Simulation summary

formula & space group & system & measured & theory & remark & result \\
\hline
TiNb3C3 & R3m & - & - & r2SCAN+SOC & - & formation enthalpy -0.7 eV atom⁻¹ \\
Y$_3$CuZn$_2$ & P$\bar{3}$m1 & with the lattice vectors of Y$_3$AuZn$_2$ & - & DFT (PBEsol) & - & (ρλ)_c 22.77 10⁻¹⁶ Ω m² \\
BaSrMg$_4$Ag$_6$ & P6/mmm & (10$\bar{1}$0) biaxial strain, ε = +1.5% & - & HSE06 hybrid DFT & - & density of states N(E) averaged over approximately E$_F$ ± 0.4 eV 0.401 states/eV per atom \\
FeMnPt$_3$Ni$_4$ & Imm2 & - & - & BEEF-vdW & - & density of states N(E) averaged over approximately E$_F$ ± 0.4 eV 1.087 states/eV per atom; spin polarization P close to the Fermi level -10.01 %; largest single-site spin moment (m$_{max}$) 3.347 μB \\
BaBi2O4 & C2/m & +1.2% biaxial strain in the (100) plane & - & RS-DDH & - & calculated smallest direct gap 4.241 eV \\
NbRuSi & I4mm & - & - & HISS & - & density of states N(E) averaged over approximately E$_F$ ± 0.2 eV 0.432 states/eV per atom; mean carrier speed at the Fermi energy 5.263 10⁵ m/s \\
Sr2BaPbS4 & P2/m & - & - & DFT-LDA & - & calculated bandgap 2.2 eV \\
In$_4$Sb$_3$P & Cm & - & - & r2SCAN meta-GGA & - & density 5.431 g/cm^3; average distance from each atom to its closest neighbor 2.706 Å; cell length a 16.77 Å; b-axis lattice constant 4.511 Å; lattice constant c 7.809 Å; lattice angle β of the conventional cell 117.7 deg \\
TiTaCu & P4/nmm & - & - & GAM & - & lowest zone-centre optic mode frequency (negative when imaginary) 109.8 cm^-1 \\
HfZrSbN & P$\bar{6}$m2 & - & - & LAK & - & density of states N(E) averaged over approximately E$_F$ ± 0.2 eV 0.407 states/eV per atom \\
Ta2Sn & I4/mmm & - & - & HSEsol & - & lowest zone-centre optic mode frequency (negative when imaginary) 158.4 cm^-1 \\
InGeGaSe3 & Fmm2 & - & - & DFT (PBEsol) & - & density of states N(E) averaged over approximately E$_F$ ± 0.4 eV 0.324 states/eV per atom; ω$_{max}$(Γ) of the simulation cell 176.0 cm^-1 \\
RbAgMgCl4 & I4mm & on the lattice of RbKMgCl4 & - & DFT (PBEsol) & without LO-TO splitting & highest-frequency Γ mode without LO–TO splitting 320 cm^-1 \\
Sr$_2$PtCuAs$_2$ & P$\bar{6}$m2 & - & - & PET-MAD-S 1.6 (machine-learned potential) & - & C$_{44}$ 30.64 GPa; ν$_{VRH}$ 0.280; longitudinal sound velocity v$_l$ (polycrystalline) 3.936 km/s; v$_t$ (polycrystal) 2.177 km/s; Debye temperature derived from elastic moduli 253.2 K \\
Sn3S4Se2 & C2/m & - & - & PET-MAD-S 1.6+D3(BJ) (machine-learned potential) & without LO-TO splitting & highest-frequency Γ mode without LO–TO splitting 331 cm^-1 \\
Sr$_2$AgAs & R$\bar{3}$m & - & - & r2SCAN meta-GGA & - & hole effective mass m$_h$* harmonically averaged over directions 1.459 m_e \\
Co$_4$CuAgAl$_2$ & Cmmm & (001) biaxial strain, ε = +1.5% & - & HISS & doubtful: the run may have ended in a false, metastable or unconverged electronic or spin state & volume 13 A^3/atom \\
LaPdZn$_2$Al & Imm2 & - & - & DFT (PBEsol) & - & Debye temperature derived from elastic moduli 219.8 K \\
Ta$_4$NbW$_5$ & P4/mmm & - & - & r2SCAN meta-GGA & - & formation enthalpy -0.1 eV atom⁻¹ \\
LaNbS$_4$ & C2/c & - & - & AM05 & doubtful: it includes the strain energy of another functional's geometry & formation enthalpy -1.3 eV atom⁻¹ \\
EuGe2-type CaSi$_2$ & P$\bar{3}$m1 & - & a = 3.85, c = 5.2 Å (diffraction); CaSi2 (C12, R-3m): density = 2.5 g/cm³ & r2SCAN meta-GGA & - & cell length a 3.880 Å; lattice constant c 4.934 Å; density 2.484 g/cm^3; average distance from each atom to its closest neighbor 2.607 Å; mean Ca–neighbor distance (6 nearest neighbors) 3.034 Å \\
CuBrCl & P2$_1$/m & with the lattice vectors of AgBrCl & - & r2SCAN+D3(BJ) & - & largest single-site spin moment (m$_{max}$) 0.515 μB \\
Mo2NbSb & P42/mmc & - & - & r2SCAN meta-GGA & - & density 9.909 g/cm^3; average distance from each atom to its closest neighbor 2.636 Å; cell length a 5.142 Å; lattice constant c 5.153 Å; average distance from the Mo site to its 14 nearest neighbors 2.989 Å \\
MnFe$_7$ & Fm$\bar{3}$m & - & - & r2SCAN meta-GGA & - & lowest zone-centre optic mode frequency (negative when imaginary) 113.1 cm^-1 \\
δ-Al$_3$Ni$_2$ & - & -3% [11$\bar{2}$0] uniaxial strain & - & optB88-vdW & - & calculated bandgap 0.0 eV \\
BaAuSi & Pmma & - & - & DFT (PBEsol) & - & lowest zone-centre optic mode frequency (negative when imaginary) 50.09 cm^-1; λ$_{ep}$ 0.424; 300 K electron mean free path 7.359 nm \\
Ga$_2$InSb$_2$ & P$\bar{3}$m1 & - & - & WC & - & density of states N(E) averaged over approximately E$_F$ ± 0.2 eV 0.393 states/eV per atom \\
Cu$_2$AlSi$_2$ & P$\bar{3}$m1 & - & - & r2SCAN meta-GGA & - & density 4.791 g/cm^3; average distance from each atom to its closest neighbor 2.395 Å; cell length a 3.966 Å; lattice constant c 5.349 Å; average distance from the Cu site to its 8 nearest neighbors 2.519 Å \\
In$_3$Al$_2$N$_4$Sb & R3m & - & - & r2SCAN meta-GGA & - & density of states N(E) averaged over approximately E$_F$ ± 0.2 eV 0.108 states/eV per atom \\
Heusler MnCo2Sb & Fm-3m & - & - & PET-OMat-S (machine-learned potential) & - & volume 14 A^3/atom \\
Cs$_3$Au$_2$Br & Immm & at p = 2 GPa & - & r2SCAN meta-GGA & - & longest Br–neighbour distance in the first coordination sphere 3.497 Å; relative volume change -12.77 % \\
BeAg2PbS4 & I-4 & - & - & PET-OMAD-S (machine-learned potential) & - & polycrystalline shear modulus in the Voigt-Reuss-Hill approximation 17.09 GPa; VRH-averaged elastic modulus E 46.96 GPa; C$_{11}$ 81.43 GPa; C$_{12}$ 57.52 GPa; C$_{13}$ 54.73 GPa; C$_{33}$ 67.83 GPa \\